DFT results

| Crystal | Space group | System | Method | Volume per atom [Å³ per atom] | observed |
|---|---|---|---|---|---|
| Cd2TiO4 | C2/m | - | GGA-PBEsol | 12 | - |
| Na2HgSnSeS3 | P1 | - | GGA-PBEsol | 27 | - |
| Pd3Sn | Pmmn | - | HSE | 16 | Pd3Sn (Pm-3m): volume = 15.71 Å³/atom (diffraction) |
| In₂LiAsTe₂ | I4̄m2 | - | HSE | 31 | - |
| ScPdCu4 | F-43m | - | GGA-PBEsol | 13 | - |
| AuKBr₂ | P6₃/mmc | - | PET-MAD-S 1.6 (machine-learned potential) | 43 | - |
| CdMg₂N₂ | I4/mmm | - | r²SCAN-L | 13 | - |
| wulfenite (PbMoO4) | I41/a | at 9 GPa | AM05 | 13 | PbMoO4 (I41/a) at ambient pressure: volume = 14.90 Å³/atom (diffraction) |
| ZrTiF4 | Pm | - | HSE06+D3 | 13 | - |
| Cd₅OSe₄ | I4̄m2 | - | GGA-PBEsol | 25 | - |
| Hg₈Se₅Te₃ | P3m1 | - | r²SCAN | 32 | - |
| MgCd3S2Te2 | P3m1 | - | r²SCAN | 30 | - |
| ZnV2O6 | Amm2 | - | SevenNet-l3i5+D3(BJ) (machine-learned potential) | 15 | ZnV2O6 (C2): volume = 11.07 Å³/atom (diffraction) |
| La2CSe | P63/mmc | - | r²SCAN+D3(BJ)-ATM+SOC | 25 | - |
| AuCsF₆ | R3̄m | (0001) plane strained biaxially by -0.5% | SCAN+rVV10 | 17 | - |
| GaAu₂MgCa | I4̄m2 | - | r²SCAN | 21 | - |
| Rh₆AlHf₂Sc₃ | Immm | (010) plane strained biaxially by -3.6% | r²SCAN+SOC | 16 | - |
| Al₃Co₂Ru | P4/mmm | - | LDA | 12 | - |
| ZnIrNbMg | F4̄3m | - | GGA-PBEsol | 15 | - |
| Zn₃CdS₄ | P4̄3m | - | r²SCAN | 21 | - |
| SrAg2PbCl6 | R-3 | -0.75% uniaxial strain along [1-100] | HSE | 30 | - |
| PtHfSi | F4̄3m | +1% uniaxial deformation along [001] | LDA | 18 | unstrained PtHfSi (Pnma): volume = 15.91 Å³/atom (diffraction) |
| MoAl₂Ba₃O₉ | P3̄m1 | at 6 GPa | r²SCAN | 12 | - |
| Pb₅SrSe₆ | C2/m | at 1.5 GPa | GGA-PBEsol | 28 | - |
| HfVSi2O7 | C2 | at 4.5 GPa | PET-OMat-S (machine-learned potential) | 12 | - |
| ZnCd₄Se₅ | I4̄m2 | - | HSE | 28 | - |
| BeZn3Se4 | I-42m | - | PET-MAD-S 1.6 (machine-learned potential) | 21 | - |
| Sn₂ZnCa₃ | P4/mmm | - | HSE | 27 | - |
| Ga₄B₂As₃Sb₃ | P3m1 | (0001) plane strained biaxially by +0.5% | HSE | 23 | - |
| SnTl2Se2O8 | R-3m | - | TM | 16 | - |
| TiN | - | (111) plane strained biaxially by +1.2% | HISS | 9 | unstrained TiN (Fm-3m): volume = 9.51 Å³/atom (diffraction) |
| RuNiSrSiGe | C222₁ | - | GGA-PBEsol | 17 | - |